## niobium phosphide (I4₁md, #109)
LDA results
remark: doubtful: it includes the strain energy of another functional's geometry
heat of formation: -1.1 eV atom⁻¹

## B1 magnesium selenide
LAK results
remark: doubtful: it includes the strain energy of another functional's geometry
heat of formation: -1.3 eV atom⁻¹
lab value: formation enthalpy -293 kJ/mol (powder, tabulated experimental enthalpy)

## MoW₂S₅Se (Cm, #8), two-dimensional crystal, 1 monolayer
LDA results
remark: doubtful: it includes the strain energy of another functional's geometry
heat of formation: -1.0 eV atom⁻¹

## Ti2Sn2S4TeSe3, sheet
MACE-MPA-0 (machine-learned potential) results
heat of formation: -0.7 eV atom⁻¹

## Ge₂Sc₂Te₅ (Cm, #8)
r2SCAN results
remark: doubtful: it includes the strain energy of another functional's geometry
heat of formation: -0.8 eV atom⁻¹

## Ga₁₂Te₉Se₂S (P31m, #157)
r2SCAN+D3(BJ) results
heat of formation: -0.5 eV atom⁻¹

## CoRh (P6̄m2, #187)
vdW-DF-cx results
remark: doubtful: it includes the strain energy of another functional's geometry
heat of formation: 0.1 eV atom⁻¹

## Zn₂MgO₃ (Cmc2₁, #36)
SevenNet-l3i5 (machine-learned potential) results
heat of formation: -1.8 eV atom⁻¹

## GeSb₂S₂Te₂ (R3m, #160)
LDA results
remark: doubtful: it includes the strain energy of another functional's geometry
heat of formation: -0.2 eV atom⁻¹

## wurtzite indium(III) antimonide
SevenNet-l3i5+D3(BJ) (machine-learned potential) results
heat of formation: 0.0 eV atom⁻¹
lab value: InSb (F-43m): formation enthalpy -7.44 kcal/mol (298 K)

## titania (P3₂21, #154)
PBEsol results
heat of formation: -3.0 eV atom⁻¹
lab value: TiO2 (phase not stated): formation enthalpy -944.7 kJ/mol, or -3.264 eV/atom (298 K)

## Na₂Ge₂Se₅ (Cmcm, #63)
PBE+D3(BJ) results
remark: doubtful: it includes the strain energy of another functional's geometry
heat of formation: -0.6 eV atom⁻¹

## BiSbSeTe₂ (R3m, #160)
SevenNet-0+D3(BJ) (machine-learned potential) results
heat of formation: -0.2 eV atom⁻¹

## Zn₄SSeTe₂ (Cm, #8)
SevenNet-l3i5 (machine-learned potential) results
heat of formation: -0.6 eV atom⁻¹

## Sn₂Ge₂TeSe₃ (Cm, #8)
PBE results
heat of formation: -0.3 eV atom⁻¹

## TiSiN2O (Cm)
PBE results
heat of formation: -1.7 eV atom⁻¹

## tin(II) fluoride (Fm3̄m, #225)
LAK results
remark: doubtful: it includes the strain energy of another functional's geometry
heat of formation: -2.5 eV atom⁻¹
lab value: SnF2 (monoclinic, C2/c): formation enthalpy -649 kJ/mol, or -2.24 eV/atom

## Ga5AlSb3P3 (Cm)
PBE results
heat of formation: -0.3 eV atom⁻¹

## B2 potassium chloride (Pm3̄m, #221)
PBEsol results
remark: doubtful: it includes the strain energy of another functional's geometry
heat of formation: -1.9 eV atom⁻¹
lab value: KCl (Fm-3m): formation enthalpy -104.1 kcal/mol (298 K)

## Sr2Ca2AsPBr2 (I4/mmm)
PBE results
heat of formation: -1.5 eV atom⁻¹

## ordered Pd₂Ge₀.₅Si₀.₅ (P6̄, #174)
PBEsol results
remark: doubtful: it includes the strain energy of another functional's geometry
heat of formation: -0.7 eV atom⁻¹

## PbO (P4/nmm), sheet, 1 layer
rVV10 results
heat of formation: -1.1 eV atom⁻¹

## PtZrSi (Pnma, #62)
MACE-MPA-0+D3(BJ) (machine-learned potential) results
heat of formation: -1.2 eV atom⁻¹

## HfTiCN (P4/mmm, #123)
RPBE results
remark: doubtful: it includes the strain energy of another functional's geometry
heat of formation: -1.2 eV atom⁻¹